Computed values

Within DFT (PBE), monoclinic Sn2P2Se6 (tin selenohypodiphosphate) (P2_1/c) is found to have a unit cell dimension a of 6.964 Å, a b-axis length of 7.872 Å, a c-axis length of 12.030 Å and a β angle of 124.28 degrees. As measured, Sn2P2Se6 (P21/c) has a = 6.808, b = 7.682, c = 11.667 Å (single crystal, 293 K, single-crystal X-ray diffraction, on the paper's own axes).
tetragonal Br5RbSn2 (I4/mcm) was studied in revPBE+D3, where its unit cell dimension a equals 8.327 Å and its c-axis length equals 14.717 Å. In experiments on Br5RbSn2 (I4/mcm), a = 8.433, c = 14.735 Å (tetragonal, (NH4)Pb2Br5 type, 295 K, neutron powder diffraction).
cubic Ru3Sn7 (Im-3m) was studied in RPBE, where its unit cell dimension a equals 9.540 Å. In experiments on it, a = 9.351 Å (Ir3Sn7 type (D8f)).
NdAlGe (I41md) was studied in BLYP, where its unit cell dimension a equals 4.371 Å and its c-axis length equals 14.820 Å. In the lab, it shows a = 4.226, c = 14.604 Å (tetragonal LaPtSi type, 20 K, neutron powder diffraction).
TlGaTe2 (I4/mcm) was studied in PBE+D3, where its unit cell dimension a equals 8.387 Å and its c-axis length equals 6.815 Å. When it is measured, a = 8.429 Å.
Within MS2, tetragonal RhTi (P4/mmm) is found to have a unit cell dimension a of 2.925 Å and a c-axis length of 3.417 Å. In the lab, it shows a = 2.988, c = 3.35 Å (diffraction).
corundum-type Ti2O3 (R-3c) was studied in BLYP, where its unit cell dimension a equals 5.156 Å and its c-axis length equals 14.098 Å. Measurements on it find a = 5.149, c = 13.642 Å (corundum, 298 K).
trigonal Bi2O6Sr (P-31m) was studied in vdW-DF2, where its unit cell dimension a equals 5.778 Å and its c-axis length equals 5.405 Å. Measurements on it find a = 5.541, c = 5.34 Å (diffraction).
rhombohedral LiNO3 (lithium nitrate) (R-3c) was studied in HSE06 hybrid DFT, where its unit cell dimension a equals 4.693 Å and its c-axis length equals 15.287 Å. Experimentally, LiNO3 (R-3c) has a = 4.692, c = 15.22 Å.
monoclinic CdGe2Na2S6 (Cc) was studied in rVV10, where its unit cell dimension a equals 7.256 Å, its b-axis length equals 12.761 Å, its c-axis length equals 11.716 Å and its β angle equals 98.23 degrees.
Within BLYP, orthorhombic Cs2HgSe8Sn3 (P2_12_12_1) (remark: it relaxed far from the starting structure) is found to have a unit cell dimension a of 8.432 Å, a b-axis length of 14.783 Å and a c-axis length of 19.853 Å. As measured, it has a = 7.92, b = 12.666, c = 18.538 Å (293 K, diffraction, on the paper's own axes).
Within revPBE, Ba3ZnSb2O9 (P63/mmc) is found to have a unit cell dimension a of 5.976 Å and a c-axis length of 14.818 Å. In the lab, it shows a = 5.854, c = 14.45 Å (diffraction).